DFT results

At the an optimally tuned hybrid (PBE-based, with a spin-orbit correction) level, RbInP2O7 (space group P21/c) shows a computed excess of the least direct gap over the band gap, by the optimally tuned hybrid of 0.05 eV.

According to r2SCAN, double perovskite La2MgPtO6 has a magnetic moment of 0.0 μB per atom.

At the r2SCAN level, monoclinic SrPbLu2O6 (space group P21) shows a formation energy of -2.8 eV per atom.

According to r2SCAN, tetragonal MgSiF6 (space group P42nm) has an electronic permittivity by r2SCAN of 1.92.

At the r2SCAN level, rhombohedral Ti2Ta5Ga3C4 (space group R-3m) shows a magnetic moment of 0.0 μB per atom.

According to r2SCAN, tetragonal AlPO4 (space group P-42m) has a computed band gap of 5.7 eV. Experimentally, AlPO4 (phase not stated) has an optical gap of 8.1 eV.

According to r2SCAN+rVV10, rhombohedral Cu2Se (space group R-3m) has a volume of 16 Å³ per atom. Experiment gives Cu2Se (F-43m) a volume of 16.60 Å³/atom (diffraction).

At the r2SCAN level, Pb2ZnTeO6 (space group C2/m) shows a volume of 13 Å³ per atom.